{"formula": "spinel zinc cobaltite", "xc": "vdW-DF3-opt2", "remark": "without LO-TO splitting", "highest zone-center phonon frequency [cm⁻¹]": 694, "measured": "ZnCo2O4 (Fd-3m): highest zone-centre phonon 717.8 cm⁻¹ (film, resonance Raman)"}
{"formula": "hexagonal cadmium monosulfide", "xc": "r²SCAN+D3", "remark": "without LO-TO splitting", "highest zone-center phonon frequency [cm⁻¹]": 301, "measured": "CdS (F-43m): highest zone-centre phonon 246 cm⁻¹ (film, 4.1 nm, 100 K, in situ resonant Raman)"}
{"formula": "beta-plumbous fluoride", "xc": "PBE", "remark": "without LO-TO splitting", "highest zone-center phonon frequency [cm⁻¹]": 236, "measured": "highest zone-centre phonon 257 cm⁻¹ (300 K, Raman scattering)"}
{"formula": "zinc-blende ZnSe", "sg": "F-43m", "xc": "LDA", "remark": "without LO-TO splitting", "highest zone-center phonon frequency [cm⁻¹]": 218, "measured": "highest zone-centre phonon 205 cm⁻¹ (zinc blende, powder, 300 K, Raman scattering)"}
{"formula": "rock salt europium sulphide", "xc": "rev-vdW-DF2", "remark": "without LO-TO splitting", "highest zone-center phonon frequency [cm⁻¹]": 213, "measured": "zone-centre TO phonon 178.4 cm⁻¹ (cubic, IR measurement)"}
{"formula": "cubic strontium dichloride", "xc": "r²SCAN+D4", "remark": "without LO-TO splitting", "highest zone-center phonon frequency [cm⁻¹]": 187}
{"formula": "monoclinic KEuGeS4", "sg": "P2_1", "xc": "vdW-DF3-opt2", "remark": "without LO-TO splitting", "highest zone-center phonon frequency [cm⁻¹]": 396}
{"formula": "sulvanite Cu3VS4", "sg": "P-43m", "xc": "BEEF-vdW", "remark": "without LO-TO splitting", "highest zone-center phonon frequency [cm⁻¹]": 428}
{"formula": "Al2W3O12", "sg": "Pbcn", "xc": "SCAN", "remark": "without LO-TO splitting", "highest zone-center phonon frequency [cm⁻¹]": 1070}
{"formula": "tetragonal RuO2 (ruthenia)", "sg": "P4_2/mnm", "xc": "revPBE+D3", "remark": "without LO-TO splitting", "highest zone-center phonon frequency [cm⁻¹]": 700, "measured": "highest zone-centre phonon 716 cm⁻¹ (rutile, single crystal, B2g, highest of Raman-active modes only, Raman scattering)"}
{"formula": "inverse spinel magnesium ferrite", "sg": "Imma", "xc": "vdW-DF-cx", "remark": "without LO-TO splitting", "highest zone-center phonon frequency [cm⁻¹]": 623}
{"formula": "NaCl-type baria", "xc": "AM05", "remark": "without LO-TO splitting", "highest zone-center phonon frequency [cm⁻¹]": 62, "measured": "highest zone-centre phonon 146 cm⁻¹ (infrared TO mode)"}